First-principles data

Task: estimate the PET-MAD-S 1.6 (machine-learned potential) result for Ta3Ti2C5 (I4/mmm) (remark: without LO-TO splitting).
Answer: ω_max(Γ) 641 cm-1

Q: What does PET-OMAD-S (machine-learned potential) give for rhombohedral Mg₆WSO₁₂ (R3̄) (remark: without LO-TO splitting)?
A: The ω_max(Γ) is 852 cm-1.

As measured, unstrained NaAlH4 (I41/a) has a highest zone-centre phonon of 1762 cm⁻¹ (Raman).
Q: What does GGA-PBE give for tetragonal NaAlH₄ (I4₁/a) ((001) biaxial strain, ε = -4.5%) (remark: without LO-TO splitting)?
A: The ω_max(Γ) is 1789 cm-1.

Q: What does GGA-PBEsol give for trigonal WMo₂ (P3̄m1) ((0001) biaxial strain, ε = -1%) (remark: without LO-TO splitting)?
A: The ω_max(Γ) is 250 cm-1.